- Al₂BrClS₂ (space group No. 8): r²SCAN+D3(BJ) (remark: without LO-TO splitting) top zone-centre optical mode 565 cm⁻¹
- S₃Se₅Sn₃Ti (space group No. 156), [1-100] axis strained uniaxially by -0.8%: rVV10 volume 24.7 Å³/atom
- AuNbTi₂ (space group No. 123): DFT-HSE06 incompressibility 151 GPa
- YSc2Al3N6 (space group P3m1): DFT-PBEsol volume 10.3 Å³/atom
- CrMo₂O₆V (space group No. 146): r²SCAN+rVV10 N(E) within ~0.2 eV of EF 0.436 states/eV per atom
- AlGaIn₂Se₆ (space group No. 1): DFT-PBEsol (remark: doubtful) mean high-frequency relative permittivity 8.111, n_avg (long-wavelength limit, mean over directions) 2.848
- CsPdO6Br (space group P312), on the lattice of CsPdO6I: DFT-r2SCAN wavenumber of the lowest-lying optical phonon at the Brillouin zone centre (negative if imaginary) 47.22 cm⁻¹
- BaSrIn2 (space group P4/mmm): DFT-r2SCAN E_form -0.54 eV atom⁻¹
- CGa₃N₃Sn (space group No. 6): DFT-PBEsol volume 12.6 Å³/atom
- Mn₃Pt (space group No. 221), biaxially strained by +3% in the (110) plane, cell otherwise fixed: AM05 (remark: doubtful) strain energy Es 43.96 meV/atom, mean biaxial stress (tension positive) 18.85 GPa
- As₂Ga₃N (space group No. 156), biaxially strained by +2.4% in the (10-10) plane, cell otherwise fixed: DFT-r2SCAN wavenumber of the lowest-lying optical phonon at the Brillouin zone centre (negative if imaginary) 61.12 cm⁻¹
- VZn3 (space group Pm-3m): PET-OMAD-S (machine-learned potential) volume 13.3 Å³/atom; vs measured: volume = 14.24 Å³/atom (diffraction)
- BaCdSn2Se4 (space group C2/m): PET-OMat-S (machine-learned potential) VRH shear modulus G 12.23 GPa, Hill Young's modulus EH 31.29 GPa, VRH Poisson's ratio 0.279, longitudinal sound velocity vl (polycrystalline) 2.688 km s⁻¹, isotropic aggregate VS 1.487 km s⁻¹, Debye temperature from elastic constants 158.5 K
- HfTi₃Zn₂ (space group No. 164): r²SCAN-L (remark: doubtful) magnetic moment per atom 0.52 μB/atom
- AlCo₂Cu (space group No. 139): PBEsol+SOC N(E) within ~0.2 eV of EF 1.482 states/eV per atom, maximum spin magnetic moment on a single atom 1.066 μB, maximum absolute local orbital moment 0.085 μB
- BiCu₃Se₄ (space group No. 12): PET-OMAD-S (machine-learned potential) E_form -0.12 eV atom⁻¹